{"compound": "Ti2Mn2CuAl", "space_group": "C2/m, #12", "method": "DFT-r2SCAN", "maximum on-site magnetic moment [μ_B]": 3.26, "μ0M [T]": 0.49, "absolute spin polarisation at the Fermi level [%]": 19, "lowest energy among non-FM spin configurations, referenced to FM [meV per magnetic atom]": 29}
{"compound": "GdVO4", "space_group": "I41/amd", "method": "r2SCAN+rVV10", "maximum on-site magnetic moment [μ_B]": 6.87, "μ0M [T]": 0.00, "lowest energy among non-FM spin configurations, referenced to FM [meV per magnetic atom]": -1}
{"compound": "TiNbSi", "space_group": "I4/mmm", "method": "DFT-r2SCAN", "maximum on-site magnetic moment [μ_B]": 0.37, "μ0M [T]": 0.12, "absolute spin polarisation at the Fermi level [%]": 30, "lowest energy among non-FM spin configurations, referenced to FM [meV per magnetic atom]": -0.1}
{"compound": "Li5Cr8Mo3O19", "space_group": "P1", "method": "r2SCAN+U", "maximum on-site magnetic moment [μ_B]": 2.41, "μ0M [T]": 0.00, "lowest energy among non-FM spin configurations, referenced to FM [meV per magnetic atom]": -131}
{"compound": "LaCo3H", "space_group": "R3m, #160", "method": "DFT-r2SCAN", "remark": "the magnetic order is undecided", "maximum on-site magnetic moment [μ_B]": 1.95, "μ0M [T]": 0.00, "absolute spin polarisation at the Fermi level [%]": 0.0, "lowest energy among non-FM spin configurations, referenced to FM [meV per magnetic atom]": -3.6}
{"compound": "YMO", "space_group": "P21/m, #11", "experiment": "YMnO3 (hexagonal, P63cm): ordered moment = 2.9 μB (for Mn, 30 K, neutron powder diffraction), saturation moment per atom = 0.04 μB (in a saturating field, average per Mn over oxygen-deficient strained film on Al2O3 with coexisting ferromagnetic and antiferromagnetic regions, SQUID magnetometry)", "method": "r2SCAN+U", "maximum on-site magnetic moment [μ_B]": 3.31, "μ0M [T]": 0.00, "lowest energy among non-FM spin configurations, referenced to FM [meV per magnetic atom]": -17}
{"compound": "LiNi2SbO6", "space_group": "R3, #146", "method": "r2SCAN+U", "maximum on-site magnetic moment [μ_B]": 1.69, "μ0M [T]": 0.00, "lowest energy among non-FM spin configurations, referenced to FM [meV per magnetic atom]": -2}
{"compound": "NpOSe", "space_group": "P4/nmm, #129", "method": "DFT-r2SCAN", "remark": "the magnetic order is undecided", "maximum on-site magnetic moment [μ_B]": 2.74, "μ0M [T]": 0.66, "absolute spin polarisation at the Fermi level [%]": 92, "lowest energy among non-FM spin configurations, referenced to FM [meV per magnetic atom]": 3}
{"compound": "Ag3F4", "space_group": "P21/c", "method": "DFT-r2SCAN", "remark": "the magnetic order is undecided", "maximum on-site magnetic moment [μ_B]": 0.52, "μ0M [T]": 0.11, "lowest energy among non-FM spin configurations, referenced to FM [meV per magnetic atom]": 1}
{"compound": "Na4Al3Si3O12(O2)", "space_group": "P1", "method": "DFT-r2SCAN", "remark": "the magnetic order is undecided", "maximum on-site magnetic moment [μ_B]": 0.36, "μ0M [T]": 0.04}
{"compound": "Mg2CoO4", "space_group": "Fd-3m, #227", "method": "r2SCAN+U", "maximum on-site magnetic moment [μ_B]": 3.06, "μ0M [T]": 0.00, "lowest energy among non-FM spin configurations, referenced to FM [meV per magnetic atom]": -50}
{"compound": "sodium manganese trichloride", "space_group": "R3c, #161", "method": "r2SCAN+U", "maximum on-site magnetic moment [μ_B]": 4.48, "μ0M [T]": 0.00, "lowest energy among non-FM spin configurations, referenced to FM [meV per magnetic atom]": -25.8}
{"compound": "MgNiN", "space_group": "P4/mmm, #123", "method": "DFT-r2SCAN", "maximum on-site magnetic moment [μ_B]": 0.65, "μ0M [T]": 0.00, "absolute spin polarisation at the Fermi level [%]": 0.0, "lowest energy among non-FM spin configurations, referenced to FM [meV per magnetic atom]": -6}
{"compound": "V3Cr2B12", "space_group": "R-3m, #166", "method": "DFT-r2SCAN", "maximum on-site magnetic moment [μ_B]": 0.99, "μ0M [T]": 0.00, "absolute spin polarisation at the Fermi level [%]": 0.0, "lowest energy among non-FM spin configurations, referenced to FM [meV per magnetic atom]": -15.4}
{"compound": "Y2Fe3Co", "space_group": "P63/mmc", "method": "DFT-PBE", "maximum on-site magnetic moment [μ_B]": 2.18, "μ0M [T]": 0.77, "absolute spin polarisation at the Fermi level [%]": 18, "lowest energy among non-FM spin configurations, referenced to FM [meV per magnetic atom]": 66}
{"compound": "Tl2CuBeF6", "space_group": "P21/m, #11", "method": "DFT-r2SCAN", "maximum on-site magnetic moment [μ_B]": 0.76, "μ0M [T]": 0.07, "lowest energy among non-FM spin configurations, referenced to FM [meV per magnetic atom]": 0.0}
{"compound": "Mn8Ir2Pt7Ga2", "space_group": "I4mm", "method": "DFT-r2SCAN", "maximum on-site magnetic moment [μ_B]": 4.07, "μ0M [T]": 0.00, "absolute spin polarisation at the Fermi level [%]": 0.0, "lowest energy among non-FM spin configurations, referenced to FM [meV per magnetic atom]": -129}
{"compound": "Mn9Cu2Al5", "space_group": "I4/mmm, #139", "method": "DFT-r2SCAN", "maximum on-site magnetic moment [μ_B]": 3.49, "μ0M [T]": 0.16, "absolute spin polarisation at the Fermi level [%]": 15, "lowest energy among non-FM spin configurations, referenced to FM [meV per magnetic atom]": -120}
{"compound": "FeTiF8", "space_group": "P-1", "method": "r2SCAN+U+rVV10", "maximum on-site magnetic moment [μ_B]": 3.20, "μ0M [T]": 0.00, "lowest energy among non-FM spin configurations, referenced to FM [meV per magnetic atom]": -1}
{"compound": "Na2MnTeO6", "space_group": "P-31c, #163", "method": "DFT-PBE", "maximum on-site magnetic moment [μ_B]": 2.38, "μ0M [T]": 0.00, "lowest energy among non-FM spin configurations, referenced to FM [meV per magnetic atom]": -8}
{"compound": "V2FeSi2", "space_group": "P4/mbm, #127", "method": "DFT-r2SCAN", "maximum on-site magnetic moment [μ_B]": 2.67, "μ0M [T]": 0.00, "absolute spin polarisation at the Fermi level [%]": 0.0, "lowest energy among non-FM spin configurations, referenced to FM [meV per magnetic atom]": -157.9}
{"compound": "NaSrCrH6", "space_group": "F-43m, #216", "method": "DFT-r2SCAN", "maximum on-site magnetic moment [μ_B]": 2.05, "μ0M [T]": 0.00, "lowest energy among non-FM spin configurations, referenced to FM [meV per magnetic atom]": -4}
{"compound": "Li2CoTiO4", "space_group": "C2, #5", "method": "DFT-r2SCAN", "maximum on-site magnetic moment [μ_B]": 2.47, "μ0M [T]": 0.00, "lowest energy among non-FM spin configurations, referenced to FM [meV per magnetic atom]": -89}
{"compound": "Nb3V3O13", "space_group": "Cm, #8", "method": "DFT-r2SCAN", "maximum on-site magnetic moment [μ_B]": 1.01, "μ0M [T]": 0.17, "absolute spin polarisation at the Fermi level [%]": 71, "lowest energy among non-FM spin configurations, referenced to FM [meV per magnetic atom]": 0.0}